Compound, Space group, Method, Mean atomic volume [Å^3/atom], expt.
LaAg3Al2, "P6/mmm, #191", PET-MAD-S 1.6 (machine-learned potential), 20.1, volume = 20.21 Å³/atom (diffraction)
Sc2TaCo, "Imm2, #44", PET-OMat-S (machine-learned potential), 18.4, -